MgIrIn in Pmmm
functional: DFT-r2SCAN
mass per unit volume: 8.97 g cm⁻³
energy relative to the most stable decomposition products: 23 meV per atom
crystal binding energy relative to isolated atoms: 4.13 eV/atom
density of states at the Fermi level: 0.30 per eV per atom

YbNaSe2 in R-3m
functional: r²SCAN+rVV10
atomic volume: 24.6 Å³/atom
experiment: volume = 24.67 Å³/atom (298 K, diffraction)

AlZn6Ca2 in R-3m
functional: r²SCAN+rVV10
compression modulus: 68 GPa

ZrBa6S8 in Fm-3m
functional: r²SCAN+rVV10
mass per unit volume: 3.96 g cm⁻³
energy relative to the most stable decomposition products: 46 meV per atom
crystal binding energy relative to isolated atoms: 5.22 eV/atom

SnCdSbP in Cc, Ge-on-Sb substitution
functional: a hydrogen-like model (on r²SCAN+rVV10's band mass)
remark: a hydrogen-like estimate
acceptor ionization energy: 0.02 eV
distance of the deepest charge transition level from the closer band edge: 0.02 eV

Al5Fe2Ti in I4/mmm
functional: DFT-r2SCAN
modulus of rigidity (G): 78 GPa
Young's modulus (Y): 194 GPa

Al9Eu5 in R-3m
functional: DFT-r2SCAN
modulus of rigidity (G): 41 GPa
Young's modulus (Y): 98 GPa

InLa3Te6 in Cmc2_1
functional: DFT-r2SCAN
compression modulus: 37 GPa

SnZr3O8 in Cmmm
functional: DFT-HSE06
theoretical E_g (direct): 4.38 eV
theoretical E_g (with SOC): 4.38 eV

Mn4Ta2O9 in P-3c1
functional: DFT-r2SCAN
atomic volume: 11.6 Å³/atom

Sc2TeS2 in Immm
functional: DFT-r2SCAN
compression modulus: 55 GPa

1T-NbS2 in P-3m1
functional: DFT-r2SCAN
magnetic moment: 0.00 μB/atom